La2YScO8 (Cm) was studied in MACE-MPA-0+D3(BJ) (machine-learned potential), where its V/N equals 13.6 Å³ per atom.
lead telluride (PbTe) (P63/mmc) was studied in r2SCAN-L, where its V/N equals 35.6 Å³ per atom. Experimentally, PbTe (Fm-3m) has a volume of 33.60 Å³/atom (diffraction).